Relaxed structures from a DFT study of interstitial As in ZrSiO4 (I41/amd)

They can include metastable forms and reference structures, such as a clean host or a free molecule. Learned potentials proposed many of the starting structures, and made any amorphous part.

A periodic cell (AsO64Si16Zr16, charge -2, net moment 1 μB), relaxed in DD-RSH-CAM:
97
Lattice="6.6226 -6.6226 5.988 6.6226 6.6226 5.988 -6.6226 -6.6226 5.988" pbc="T T T"
O -1.041 -2.224 2.525
O 1.267 -1.625 2.672
Si 0.017 -1.599 3.746
Zr 3.318 1.635 3.728
O 3.352 -2.872 4.152
O 3.338 -0.456 4.184
O -0.005 -2.839 4.83
O 0.362 -0.508 5.001
Zr 0.012 -4.928 5.202
Si 3.343 -1.68 5.243
O -2.055 -4.966 5.641
O -4.43 -4.88 5.578
O 2.094 -4.865 5.573
O 4.501 -5.051 5.691
O 4.543 1.636 5.657
O 2.131 1.672 5.656
O 4.561 -1.679 6.308
O 2.183 -1.754 6.366
Si -3.274 -4.964 6.705
Si 3.238 -4.988 6.715
Zr 6.63 -1.707 6.749
Zr 0.049 -1.649 6.713
Si 3.334 1.626 6.728
Zr 6.649 4.919 6.722
O 7.022 -6.109 6.949
O 6.734 2.777 7.049
O -0.01 -6.173 7.141
O 0.01 -3.764 7.144
O 6.62 -3.789 7.129
O 6.644 0.392 7.157
O 2.852 -6.179 7.703
O -3.281 -6.187 7.764
O -3.266 -3.772 7.795
O 3.346 -3.794 7.808
O 3.326 0.408 7.789
O 3.312 2.819 7.806
Zr -3.316 -8.28 8.222
Zr 3.26 -8.296 8.203
Si -0.008 -4.97 8.216
Si 6.664 -5.035 8.202
Zr 3.337 -1.697 8.237
Si 6.652 1.635 8.192
O 1.151 -8.338 8.607
O -1.212 -1.675 8.63
O 1.219 -1.676 8.647
O -1.234 -8.274 8.656
O 5.433 -1.654 8.675
O 7.848 -1.684 8.67
As 5.147 -6.654 8.936
O -1.226 -4.987 9.28
O 7.902 -5.012 9.282
O 1.159 -4.922 9.331
O 5.439 1.635 9.264
O 7.851 1.67 9.269
O 5.589 -4.471 9.422
Si -0.016 -8.291 9.72
Zr 3.271 -4.99 9.726
Si -0.004 -1.671 9.704
Si 6.647 -1.65 9.745
Zr 3.343 1.671 9.704
Zr 9.948 1.653 9.724
O 3.339 -9.473 10.128
O 3.317 -2.851 10.134
O 9.964 -2.878 10.13
O 9.92 -0.456 10.136
O 2.857 -7.085 10.239
O 3.319 -0.436 10.151
O 0.005 -9.496 10.794
O -0.014 -7.088 10.797
O -0.012 -2.87 10.789
O -0.01 -0.456 10.751
O 6.642 -0.409 10.782
O 6.715 -2.797 10.883
Zr 0.055 -11.609 11.228
Si 3.235 -8.279 11.222
Zr 0.024 -4.996 11.205
Zr 6.663 -4.937 11.231
Si 3.326 -1.656 11.211
Si 9.946 -1.67 11.206
O 4.543 -5.018 11.652
O 2.12 -4.942 11.651
O 4.496 -8.218 12.249
O 2.124 -1.698 12.286
O 4.537 -1.657 12.282
O 8.733 -1.707 12.27
O 11.156 -1.647 12.268
O 2.09 -8.399 12.364
Si 3.331 -4.979 12.716
Zr 6.636 -1.638 12.719
O 6.614 -3.768 13.139
O 6.623 -6.18 13.183
O 3.3 -6.188 13.792
O 3.35 -3.768 13.79
Zr 3.322 -8.297 14.202
Si 6.622 -4.965 14.228
O 5.412 -4.962 15.297
O 7.844 -4.961 15.286

A periodic cell (AsO64Si16Zr16, charge -3), relaxed in DD-RSH-CAM:
97
Lattice="6.6226 -6.6226 5.988 6.6226 6.6226 5.988 -6.6226 -6.6226 5.988" pbc="T T T"
O -1.123 -2.473 2.66
O 1.231 -1.675 2.69
Si -0.092 -1.638 3.699
Zr 3.318 1.624 3.721
O 3.351 -2.879 4.152
O 3.312 -0.466 4.17
O 0.014 -2.836 4.869
O 0.14 -0.496 4.943
Zr 0.022 -4.913 5.214
Si 3.324 -1.682 5.237
O -4.398 -4.854 5.553
O 2.109 -4.869 5.577
O 2.133 1.639 5.65
O 4.509 -5.062 5.675
O -2.039 -4.976 5.654
O 4.543 1.622 5.65
O 2.15 -1.721 6.344
O 4.538 -1.669 6.306
Si -3.27 -4.971 6.703
Si 3.258 -5.007 6.716
Zr 6.612 -1.66 6.744
Zr 0.022 -1.638 6.702
Si 3.335 1.603 6.722
Zr 6.589 4.98 6.813
O 7.163 -5.997 6.949
O 6.746 2.798 7.04
O 6.588 -3.71 7.139
O 0.005 -6.16 7.152
O 0.028 -3.752 7.164
O 6.643 0.424 7.161
O 2.832 -6.192 7.7
O -3.273 -6.19 7.769
O -3.275 -3.777 7.788
O 3.369 -3.8 7.798
O 3.327 0.387 7.788
O 3.29 2.788 7.809
Zr -3.341 -8.293 8.213
Zr 3.344 -8.329 8.202
Si 0.027 -4.96 8.233
Si 6.629 -4.932 8.234
Zr 3.321 -1.7 8.25
Si 6.639 1.674 8.198
As 5.239 -6.649 8.53
O 1.174 -8.322 8.624
O -1.224 -1.661 8.638
O -1.232 -8.264 8.657
O 7.834 -1.656 8.665
O 1.212 -1.65 8.654
O 5.418 -1.617 8.695
O -1.206 -4.984 9.281
O 7.894 -4.967 9.301
O 1.207 -4.922 9.333
O 5.436 1.573 9.281
O 7.848 1.7 9.272
O 5.611 -4.333 9.519
Si -0.01 -8.282 9.719
Zr 3.393 -5.029 9.689
Si -0.013 -1.659 9.719
Zr 9.954 1.642 9.727
Zr 3.352 1.659 9.703
Si 6.644 -1.623 9.757
O 3.297 -9.495 10.141
O 3.298 -2.868 10.138
O 9.912 -2.898 10.101
O 3.016 -7.088 10.219
O 3.301 -0.45 10.161
O 9.915 -0.48 10.153
O -0.002 -9.485 10.792
O 0 -7.076 10.796
O -0.011 -2.882 10.757
O -0.04 -0.446 10.775
O 6.655 -0.383 10.795
O 6.775 -2.741 10.921
Zr 0.081 -11.599 11.248
Si 3.239 -8.299 11.226
Zr 0.053 -4.955 11.202
Zr 6.655 -4.896 11.214
Si 3.31 -1.674 11.223
Si 9.925 -1.715 11.203
O 2.139 -4.977 11.638
O 4.551 -5.053 11.655
O 11.145 -1.815 12.229
O 4.481 -8.264 12.272
O 2.12 -1.691 12.31
O 4.536 -1.67 12.279
O 8.743 -1.718 12.297
O 2.076 -8.364 12.35
Si 3.332 -4.998 12.712
Zr 6.654 -1.62 12.738
O 6.616 -3.762 13.149
O 6.634 -6.182 13.181
O 3.298 -6.198 13.801
O 3.354 -3.781 13.781
Zr 3.311 -8.304 14.206
Si 6.623 -4.969 14.227
O 5.404 -4.965 15.284
O 7.842 -4.974 15.29

A periodic cell (AsO64Si16Zr16, charge -4, net moment 1 μB), relaxed in DD-RSH-CAM:
97
Lattice="6.6226 -6.6226 5.988 6.6226 6.6226 5.988 -6.6226 -6.6226 5.988" pbc="T T T"
As 1.662 0.3 1.504
O -1.2 -1.638 2.677
O 1.215 -2.026 2.758
Zr 3.303 1.627 3.626
Si 0.011 -1.717 3.748
O 3.339 -2.841 4.161
O 3.334 -0.441 4.198
O 0.056 -0.473 4.791
O -0.083 -2.874 4.88
Zr -0.005 -4.967 5.244
Si 3.325 -1.658 5.243
O 4.419 -4.81 5.529
O -4.373 -4.619 5.464
O -2.056 -4.976 5.593
O 2.065 -4.945 5.676
O 2.086 1.629 5.715
O 4.536 1.618 5.704
O 2.109 -1.68 6.315
O 4.525 -1.647 6.33
Si -3.256 -5.031 6.73
Si 3.322 -4.961 6.705
Zr -0.006 -1.653 6.729
Zr 6.634 -1.678 6.733
Si 3.313 1.636 6.739
Zr 6.627 5.067 6.737
O 5.78 -6.013 7.079
O 6.592 2.846 7.129
O 0.089 -6.173 7.186
O -0.032 -3.756 7.179
O 6.609 -3.721 7.204
O 6.653 0.424 7.178
O 3.222 -6.173 7.783
O 3.341 -3.757 7.789
O -3.297 -3.722 7.767
O 3.317 0.422 7.814
O 3.314 2.864 7.802
O -2.463 -6.008 7.894
Zr 3.336 -8.258 8.207
Zr -3.312 -8.185 8.235
Si 6.568 -5.031 8.237
Zr 3.319 -1.653 8.24
Si 6.63 1.663 8.22
Si -0.014 -4.96 8.262
O -1.213 -1.647 8.64
O -1.16 -8.298 8.654
O 1.244 -8.289 8.675
O 1.204 -1.68 8.652
O 5.411 -1.622 8.665
O 7.826 -1.649 8.678
O 1.243 -4.944 9.292
O 5.422 1.665 9.284
O 7.827 1.66 9.307
O 5.368 -4.976 9.375
O -1.111 -4.808 9.44
O 7.686 -4.618 9.504
Si 0.027 -8.273 9.743
Zr 3.315 -4.966 9.723
Si -0.011 -1.658 9.726
Si 6.61 -1.635 9.746
Zr 3.302 1.705 9.742
Zr 9.943 1.7 9.71
O 3.409 -9.403 10.078
O 3.395 -2.875 10.088
O 9.93 -2.843 10.125
O 3.306 -7.032 10.16
O 3.255 -0.473 10.176
O 9.92 -0.432 10.158
O 0.007 -9.455 10.832
O 0.014 -7.048 10.797
O -0.027 -2.842 10.807
O -0.014 -0.443 10.773
O 6.629 -0.41 10.796
O 6.525 -2.781 10.878
Si 3.325 -8.258 11.21
Zr -0.009 -4.92 11.248
Zr 6.63 -4.918 11.214
Si 3.3 -1.717 11.219
Si 9.909 -1.656 11.212
Zr 0.008 -11.61 11.34
O 2.106 -4.963 11.648
O 4.511 -4.959 11.672
O 2.097 -2.026 12.21
O 2.11 -8.271 12.279
O 4.523 -8.245 12.291
O 8.692 -1.67 12.28
O 11.097 -1.677 12.301
O 4.511 -1.636 12.292
Si 3.303 -4.962 12.736
Zr 6.599 -1.635 12.749
O 6.617 -6.201 13.139
O 6.619 -3.759 13.151
O 3.279 -6.2 13.778
O 3.339 -3.779 13.827
Zr 3.301 -8.301 14.223
Si 6.618 -4.986 14.215
O 5.391 -5.008 15.244
O 7.847 -4.992 15.237

A periodic cell (AsO64Si16Zr16, charge -5), relaxed in DD-RSH-CAM with forces of up to 0.12 eV/Å left:
97
Lattice="6.6226 -6.6226 5.988 6.6226 6.6226 5.988 -6.6226 -6.6226 5.988" pbc="T T T"
O -1.212 -1.644 2.701
O 1.247 -1.992 2.78
Zr 3.289 1.601 3.602
Si 0.022 -1.701 3.745
O 3.344 -2.863 4.193
O 3.375 -0.439 4.232
O 0.057 -0.469 4.804
O -0.068 -2.868 4.875
Zr 0.006 -4.964 5.237
Si 3.336 -1.673 5.251
O 4.418 -4.814 5.523
O -4.373 -4.634 5.45
O -2.039 -4.978 5.587
O 2.062 -4.949 5.683
O 2.081 1.625 5.735
O 4.549 1.618 5.728
O 2.114 -1.678 6.32
O 4.529 -1.66 6.347
Si -3.233 -5.056 6.721
Si 3.327 -4.964 6.703
Zr -0.005 -1.656 6.726
Zr 6.631 -1.69 6.734
Si 3.317 1.634 6.743
Zr 6.637 5.179 6.764
O 5.737 -6.004 7.058
O 6.614 2.841 7.128
O 0.097 -6.176 7.185
O -0.032 -3.762 7.178
O 6.592 -3.729 7.221
O 6.659 0.412 7.189
As -4.964 -6.251 7.486
O -3.28 -3.727 7.746
O 3.215 -6.175 7.782
O 3.343 -3.761 7.79
O 3.323 0.419 7.817
O 3.313 2.86 7.807
O -2.424 -6.002 7.91
Zr 3.342 -8.26 8.204
Zr -3.325 -8.071 8.206
Si 6.545 -5.057 8.247
Zr 3.316 -1.656 8.242
Si 6.635 1.664 8.215
Si -0.016 -4.965 8.265
O -1.218 -1.66 8.621
O 1.198 -1.678 8.647
O -1.155 -8.295 8.653
O 1.247 -8.298 8.68
O 7.824 -1.658 8.676
O 5.409 -1.625 8.675
O 1.249 -4.949 9.283
O 5.424 1.665 9.279
O 7.826 1.656 9.313
O 5.351 -4.978 9.38
O -1.107 -4.815 9.445
O 7.683 -4.633 9.518
Si 0.027 -8.279 9.748
Zr 3.305 -4.964 9.73
Si -0.024 -1.673 9.718
Si 6.612 -1.64 9.747
Zr 3.301 1.702 9.736
Zr 9.949 1.719 9.703
O 3.401 -9.409 10.081
O 3.38 -2.867 10.093
O 9.923 -2.843 10.119
O 3.297 -7.034 10.163
O 3.255 -0.469 10.164
O 9.917 -0.433 10.153
O -0.063 -0.438 10.736
O 0.01 -9.465 10.837
O 0.018 -7.055 10.802
O -0.031 -2.864 10.773
O 6.637 -0.412 10.792
O 6.533 -2.786 10.875
Si 3.322 -8.262 11.209
Zr 6.632 -4.922 11.221
Si 3.289 -1.701 11.223
Si 9.908 -1.657 11.209
Zr -0.015 -4.903 11.252
Zr 0.024 -11.644 11.365
O 2.108 -4.967 11.643
O 4.51 -4.958 11.677
O 2.065 -1.991 12.19
O 2.11 -8.28 12.28
O 4.526 -8.246 12.281
O 8.687 -1.675 12.276
O 11.09 -1.672 12.303
O 4.524 -1.643 12.268
Si 3.3 -4.959 12.741
Zr 6.593 -1.638 12.752
O 6.611 -6.204 13.139
O 6.621 -3.762 13.148
O 3.275 -6.21 13.768
O 3.321 -3.78 13.827
Zr 3.304 -8.312 14.221
Si 6.616 -4.988 14.213
O 5.384 -5.003 15.227
O 7.852 -4.997 15.22

A periodic cell (AsO64Si16Zr16, charge -5), relaxed in DD-RSH-CAM with forces of up to 0.12 eV/Å left:
97
Lattice="6.6226 -6.6226 5.988 6.6226 6.6226 5.988 -6.6226 -6.6226 5.988" pbc="T T T"
As 1.656 0.259 1.496
O -1.213 -1.653 2.688
O 1.211 -2.032 2.77
Zr 3.295 1.653 3.608
Si 0.009 -1.721 3.748
O 3.342 -2.849 4.177
O 3.317 -0.443 4.206
O 0.052 -0.476 4.792
O -0.089 -2.875 4.886
Zr -0.01 -4.967 5.245
Si 3.321 -1.655 5.244
O 4.411 -4.821 5.529
O -4.366 -4.629 5.469
O -2.057 -4.982 5.592
O 2.053 -4.938 5.688
O 2.099 1.641 5.726
O 4.58 1.603 5.769
O 2.107 -1.682 6.32
O 4.521 -1.639 6.334
Si -3.261 -5.052 6.742
Si 3.318 -4.961 6.704
Zr 6.633 -1.681 6.733
Zr -0.006 -1.65 6.727
Zr 6.619 5.069 6.729
Si 3.324 1.638 6.75
O 5.77 -6.037 7.097
O 6.617 2.833 7.133
O 0.096 -6.17 7.181
O -0.035 -3.754 7.182
O 6.585 -3.711 7.218
O 6.668 0.409 7.194
O -3.274 -3.71 7.75
O 3.216 -6.17 7.786
O 3.347 -3.754 7.786
O 3.306 0.422 7.827
O 3.31 2.868 7.812
O -2.458 -6.036 7.871
Zr 3.34 -8.257 8.206
Zr -3.308 -8.176 8.239
Si 6.573 -5.052 8.226
Zr 3.318 -1.65 8.241
Si 6.634 1.656 8.223
Si -0.006 -4.96 8.264
O 1.205 -1.683 8.648
O -1.21 -1.639 8.634
O -1.139 -8.287 8.655
O 1.259 -8.281 8.681
O 7.823 -1.653 8.676
O 5.408 -1.617 8.669
O 1.259 -4.938 9.28
O 5.42 1.667 9.281
O 7.825 1.653 9.318
O 5.369 -4.982 9.376
O -1.099 -4.821 9.438
O 7.678 -4.628 9.499
Si 0.04 -8.255 9.746
Zr 3.321 -4.967 9.723
Si -0.01 -1.655 9.724
Si 6.609 -1.636 9.744
Zr 9.945 1.708 9.705
Zr 3.293 1.706 9.751
O 3.405 -9.405 10.084
O 3.4 -2.875 10.082
O 9.919 -2.804 10.116
O 3.31 -7.032 10.162
O 3.26 -0.476 10.176
O 9.906 -0.406 10.16
O 0.015 -9.427 10.84
O 0.028 -7.029 10.796
O -0.032 -2.849 10.792
O -0.005 -0.442 10.762
O 6.625 -0.41 10.793
O 6.529 -2.782 10.872
Si 3.325 -8.258 11.212
Zr 6.641 -4.917 11.206
Si 3.303 -1.721 11.22
Si 9.894 -1.633 11.21
Zr -0.011 -4.915 11.251
Zr 0.016 -11.593 11.36
O 2.11 -4.97 11.638
O 4.515 -4.956 11.675
O 2.1 -2.032 12.199
O 2.111 -8.275 12.28
O 4.527 -8.239 12.287
O 4.524 -1.653 12.28
O 8.675 -1.658 12.275
O 11.073 -1.665 12.301
Si 3.3 -4.967 12.733
Zr 6.594 -1.634 12.75
O 6.628 -6.201 13.129
O 6.624 -3.755 13.144
O 3.266 -6.214 13.762
O 3.318 -3.789 13.823
Zr 3.301 -8.303 14.223
Si 6.61 -4.985 14.205
O 5.354 -5.019 15.187
O 7.835 -4.981 15.23

A periodic cell (AsO64Si16Zr16, charge -5), relaxed in HSE06 with forces of up to 0.13 eV/Å left:
97
Lattice="6.6226 -6.6226 5.988 6.6226 6.6226 5.988 -6.6226 -6.6226 5.988" pbc="T T T"
O -1.217 -1.649 2.69
O 1.232 -2.032 2.767
Zr 3.272 1.633 3.599
Si 0.019 -1.708 3.744
O 3.349 -2.852 4.172
O 3.322 -0.425 4.211
O 0.065 -0.458 4.791
O -0.086 -2.873 4.883
Zr 0 -4.964 5.241
Si 3.324 -1.656 5.243
O 4.437 -4.801 5.52
O -4.381 -4.611 5.469
O -2.05 -4.983 5.586
O 2.066 -4.934 5.681
O 2.09 1.638 5.716
O 4.582 1.601 5.761
O 2.101 -1.689 6.319
O 4.529 -1.636 6.336
Si -3.255 -5.063 6.739
Si 3.34 -4.963 6.702
Zr -0.005 -1.65 6.728
Zr 6.631 -1.683 6.735
Si 3.321 1.636 6.745
Zr 6.622 5.09 6.746
O 5.745 -6.041 7.078
O 6.613 2.849 7.134
O 0.106 -6.176 7.18
O -0.047 -3.751 7.177
O 6.575 -3.708 7.219
O 6.671 0.406 7.19
As -4.967 -6.329 7.484
O -3.263 -3.708 7.749
O 3.206 -6.176 7.788
O 3.358 -3.751 7.791
O 3.3 0.414 7.824
O 3.306 2.873 7.808
O -2.433 -6.04 7.89
Zr 3.339 -8.26 8.204
Zr -3.311 -8.156 8.222
Si 6.567 -5.063 8.229
Zr 3.316 -1.65 8.241
Si 6.635 1.66 8.221
Si -0.028 -4.962 8.266
O 1.21 -1.69 8.649
O -1.218 -1.636 8.632
O -1.156 -8.302 8.654
O 1.259 -8.294 8.679
O 7.831 -1.658 8.677
O 5.401 -1.613 8.669
O 1.246 -4.933 9.287
O 5.411 1.664 9.28
O 7.831 1.655 9.32
O 5.362 -4.983 9.382
O -1.124 -4.801 9.448
O 7.693 -4.611 9.498
Si 0.033 -8.274 9.746
Zr 3.312 -4.964 9.727
Si -0.013 -1.656 9.725
Si 6.61 -1.637 9.746
Zr 3.294 1.704 9.74
Zr 9.949 1.71 9.702
O 3.413 -9.414 10.081
O 3.397 -2.874 10.085
O 9.927 -2.837 10.117
O 3.303 -7.028 10.158
O 3.246 -0.458 10.177
O 9.913 -0.414 10.161
O 0.007 -9.459 10.839
O 0.022 -7.037 10.794
O -0.038 -2.851 10.796
O -0.01 -0.425 10.757
O 6.631 -0.405 10.798
O 6.521 -2.791 10.875
Si 3.324 -8.259 11.21
Zr 6.64 -4.918 11.216
Si 3.292 -1.708 11.224
Si 9.901 -1.651 11.21
Zr -0.015 -4.912 11.254
Zr 0.04 -11.612 11.369
O 2.103 -4.968 11.636
O 4.523 -4.959 11.676
O 2.079 -2.032 12.201
O 2.104 -8.28 12.279
O 4.533 -8.235 12.287
O 8.675 -1.671 12.276
O 11.09 -1.679 12.302
O 4.529 -1.648 12.278
Si 3.3 -4.963 12.735
Zr 6.595 -1.637 12.751
O 6.635 -6.209 13.132
O 6.629 -3.749 13.148
O 3.263 -6.217 13.767
O 3.322 -3.774 13.822
Zr 3.303 -8.306 14.222
Si 6.613 -4.986 14.21
O 5.353 -5.02 15.195
O 7.844 -4.984 15.24

A periodic cell (AsO64Si16Zr16, charge +2, net moment 1 μB), relaxed in HSE06 with forces of up to 0.19 eV/Å left:
97
Lattice="6.6226 -6.6226 5.988 6.6226 6.6226 5.988 -6.6226 -6.6226 5.988" pbc="T T T"
As 0.953 0.512 2.434
O -1.211 -1.684 2.633
O 1.225 -2.006 2.658
Si 0.006 -1.708 3.715
Zr 3.381 1.686 3.759
O 3.254 -0.443 4.139
O 3.398 -2.88 4.187
O -0.047 -2.89 4.833
O 0.005 -0.482 4.824
Zr -0.008 -4.959 5.223
Si 3.336 -1.647 5.238
O 4.525 -5.094 5.591
O -2.086 -4.926 5.612
O -4.518 -5.002 5.706
O 2.094 -4.91 5.697
O 2.109 1.63 5.676
O 4.532 1.647 5.652
O 2.113 -1.693 6.325
O 4.541 -1.55 6.338
Zr 6.705 -1.59 6.59
Si 3.346 -5.066 6.677
Si -3.252 -4.99 6.739
Zr -0.033 -1.674 6.699
Si 3.32 1.672 6.735
Zr 6.587 4.867 6.668
O 6.507 -6.197 7.004
O 0.007 -6.188 7.134
O 6.397 -3.657 7.065
O 6.599 2.802 7.098
O -0.006 -3.755 7.151
O 6.578 0.391 7.172
O 3.719 -3.736 7.693
O -3.014 -6.213 7.777
O 3.287 -6.158 7.849
O -3.296 -3.777 7.822
O 3.327 0.459 7.825
O 3.317 2.879 7.805
Zr -3.295 -8.318 8.216
Zr 3.322 -8.296 8.21
Si 0.009 -4.974 8.211
Si 5.32 -3.675 8.225
Zr 3.169 -1.527 8.222
Si 6.621 1.632 8.228
O -1.205 -8.304 8.625
O 1.237 -8.276 8.617
O -1.24 -1.68 8.631
O 1.185 -1.685 8.622
O 7.801 -1.646 8.606
O 5.381 -2.075 8.753
O -1.17 -4.962 9.332
O 1.244 -4.939 9.275
O 7.836 1.637 9.304
O 5.399 1.656 9.286
O 5.295 -4.765 9.376
O 7.826 -4.659 9.417
Si 0.022 -8.3 9.676
Si -0.035 -1.682 9.7
Zr 9.942 1.649 9.713
Zr 3.324 1.672 9.749
Si 6.706 -1.694 9.773
Zr 3.228 -5.065 9.861
O 3.308 -9.513 10.129
O 3.2 -2.901 10.103
O 3.333 -0.469 10.124
O 9.889 -0.445 10.134
O 3.33 -7.098 10.159
O 9.944 -2.869 10.151
O 0.041 -7.064 10.747
O 6.553 -0.434 10.744
O 0.042 -9.493 10.765
O -0.012 -2.9 10.778
O -0.001 -0.477 10.761
O 6.701 -2.855 10.884
Zr 0.008 -11.633 11.204
Si 3.338 -8.324 11.217
Zr -0.018 -4.975 11.217
Si 3.29 -1.698 11.205
Si 9.916 -1.647 11.215
Zr 6.644 -4.947 11.26
O 2.08 -5.027 11.688
O 4.513 -5.013 11.672
O 2.116 -8.306 12.279
O 4.524 -8.308 12.307
O 4.52 -1.751 12.262
O 11.135 -1.662 12.284
O 2.084 -1.638 12.298
O 8.713 -1.625 12.297
Zr 6.611 -1.658 12.728
Si 3.317 -5.005 12.758
O 6.648 -6.205 13.139
O 6.644 -3.775 13.15
O 3.303 -6.221 13.816
O 3.33 -3.782 13.812
Zr 3.311 -8.303 14.227
Si 6.642 -4.994 14.222
O 5.422 -4.992 15.287
O 7.86 -5.004 15.301

A periodic cell (AsO64Si16Zr16, charge +2, net moment 1 μB), relaxed in DD-RSH-CAM with forces of up to 0.16 eV/Å left:
97
Lattice="6.6226 -6.6226 5.988 6.6226 6.6226 5.988 -6.6226 -6.6226 5.988" pbc="T T T"
O 1.205 -1.93 2.547
O -1.34 -1.888 2.595
As 0.929 -0.518 3.555
Si -1.315 -2.96 3.752
Zr 3.329 1.695 3.755
O 3.329 -2.841 4.151
O 3.589 -0.42 4.199
O -0.251 -2.981 4.912
O -0.089 -0.43 4.986
Si 3.373 -1.638 5.236
Zr 0.082 -5.033 5.403
O -2.089 -5.071 5.638
O -4.503 -4.937 5.652
O 2.118 -4.944 5.686
O 4.516 -4.939 5.66
O 2.092 1.648 5.666
O 4.511 1.744 5.702
O 2.118 -1.633 6.272
O 4.533 -1.694 6.362
Si -3.286 -4.978 6.738
Si 3.335 -4.925 6.745
Zr 6.652 4.948 6.694
Zr 6.618 -1.66 6.751
Zr 0.01 -1.606 6.766
Si 3.289 1.696 6.76
O 6.573 -3.731 7.144
O 6.702 2.856 7.079
O 0.04 -6.178 7.22
O 6.624 -6.124 7.154
O 0.045 -3.76 7.204
O 6.56 0.448 7.219
O -3.36 -6.174 7.834
O 3.325 -6.142 7.805
O -3.23 -3.75 7.787
O 3.311 -3.744 7.833
O 3.324 0.474 7.84
O 3.203 2.891 7.86
Zr 3.225 -8.18 8.094
Zr -3.237 -8.308 8.212
Zr 3.321 -1.676 8.213
Si 6.703 1.702 8.188
Si 0.021 -4.947 8.289
Si 6.627 -4.905 8.262
O -1.163 -8.284 8.633
O 1.241 -8.302 8.687
O -1.192 -1.63 8.666
O 1.231 -1.621 8.652
O 5.407 -1.649 8.679
O 7.83 -1.634 8.66
O 5.383 2.08 9.204
O 1.228 -4.969 9.348
O -1.195 -4.942 9.343
O 5.417 -4.934 9.345
O 7.84 -4.623 9.317
O 7.789 1.653 9.356
Si 0.012 -8.269 9.75
Si 0.021 -1.626 9.731
Si 6.623 -1.629 9.736
Zr 3.153 1.513 9.745
Zr 9.934 1.679 9.726
Zr 3.32 -4.952 9.762
O 3.298 -7.099 10.117
O 9.953 -2.833 10.137
O 3.325 -0.468 10.137
O 9.924 -0.41 10.133
O 3.326 -2.875 10.156
O 3.725 -9.508 10.278
O -0.001 -9.48 10.811
O 0.007 -7.064 10.827
O 0.018 -2.839 10.802
O 0.024 -0.424 10.813
O 6.584 -0.398 10.795
O 6.599 -2.792 10.867
Zr -0.008 -4.965 11.226
Si 3.322 -1.675 11.224
Si 9.939 -1.617 11.19
Zr -0.035 -11.57 11.271
Si 3.354 -8.182 11.289
Zr 6.589 -4.863 11.303
O 2.099 -4.994 11.655
O 4.511 -4.956 11.67
O 2.106 -8.327 12.267
O 4.528 -1.651 12.307
O 2.12 -1.637 12.28
O 8.71 -1.598 12.262
O 11.127 -1.606 12.276
O 4.525 -8.155 12.375
Si 3.296 -4.974 12.734
Zr 6.605 -1.646 12.742
O 6.618 -6.134 13.198
O 6.609 -3.727 13.176
O 3.272 -6.166 13.818
O 3.322 -3.76 13.8
Zr 3.322 -8.271 14.235
Si 6.586 -4.937 14.255
O 5.387 -4.935 15.322
O 7.799 -4.938 15.333

A periodic cell (AsO64Si16Zr16, charge +2, atomic moments summing to 0.7 μB), relaxed in r2SCAN:
97
Lattice="6.6226 -6.6226 5.988 6.6226 6.6226 5.988 -6.6226 -6.6226 5.988" pbc="T T T"
O 1.183 -1.67 2.619
Si 0.083 -1.622 3.784
Zr 3.378 1.626 3.759
O 3.264 -2.871 4.151
O 3.321 -0.44 4.167
O -0.08 -2.886 4.749
O 0.073 -0.456 4.892
Zr -0.008 -4.977 5.224
Si 3.291 -1.665 5.229
O -2.083 -5.012 5.614
O 4.528 -4.839 5.597
O 2.087 -5.031 5.702
O -4.521 -4.925 5.713
O 2.102 1.686 5.674
O 4.535 1.665 5.657
O 2.081 -1.688 6.303
O 4.514 -1.65 6.293
Zr 6.705 4.903 6.592
Si -3.25 -4.943 6.739
Si 3.342 -4.867 6.678
Zr -0.013 -1.652 6.742
Zr 6.586 -1.559 6.668
Si 3.316 1.641 6.732
O 6.489 -3.737 7.016
O 6.41 -6.266 7.066
O 0.005 -3.742 7.138
O 6.599 0.504 7.103
O -0.01 -6.183 7.156
O 6.573 2.922 7.181
O 3.722 -6.194 7.695
O -3.294 -6.16 7.817
O 3.282 -3.772 7.848
O -3.001 -3.716 7.77
O 3.312 0.43 7.798
O 3.331 2.857 7.819
Zr 3.173 -8.402 8.221
Zr -3.309 -8.254 8.235
Si 5.329 -6.249 8.225
Si 0.005 -4.959 8.21
Zr 3.318 -1.637 8.209
Si 6.621 1.676 8.231
As 7.59 -3.826 8.422
O -1.242 -8.257 8.638
O 1.19 -8.246 8.629
O 1.238 -1.659 8.626
O -1.21 -1.63 8.634
O 5.406 -1.627 8.626
O 7.85 -1.305 8.649
O 5.385 -7.855 8.751
O -1.176 -4.972 9.327
O 1.245 -4.998 9.268
O 5.393 1.647 9.282
O 7.841 1.672 9.301
O 7.821 -5.305 9.406
O 5.304 -5.154 9.375
Si -0.033 -8.253 9.704
Si 0.021 -1.633 9.682
Si 6.627 -1.604 9.703
Zr 3.32 1.642 9.745
Zr 9.943 1.661 9.711
Zr 3.225 -4.868 9.857
O 3.341 -9.467 10.129
O 3.204 -7.028 10.106
O 9.876 -2.872 10.131
O 3.306 -0.416 10.133
O 3.334 -2.836 10.163
O 10.024 -0.426 10.18
O 0.041 -2.876 10.745
O 0.002 -9.464 10.76
O -0.011 -7.03 10.774
O 6.628 -2.835 10.806
O 0.041 -0.432 10.763
O 6.575 -0.42 10.818
Zr 0.01 -11.549 11.203
Si 3.291 -8.235 11.206
Zr -0.017 -4.958 11.214
Si 9.961 -1.665 11.226
Si 3.341 -1.607 11.218
Zr 6.64 -4.986 11.259
O 2.073 -4.905 11.691
O 4.519 -4.925 11.674
O 2.081 -8.299 12.295
O 4.524 -8.179 12.259
O 11.169 -1.758 12.324
O 2.114 -1.626 12.275
O 4.53 -1.625 12.303
O 8.734 -1.612 12.309
Zr 6.593 -1.639 12.691
Si 3.316 -4.93 12.755
O 6.647 -3.723 13.144
O 6.643 -6.165 13.155
O 3.327 -6.158 13.804
O 3.304 -3.711 13.809
Zr 3.33 -8.238 14.206
Si 6.642 -4.94 14.22
O 5.416 -4.943 15.28
O 7.864 -4.929 15.295
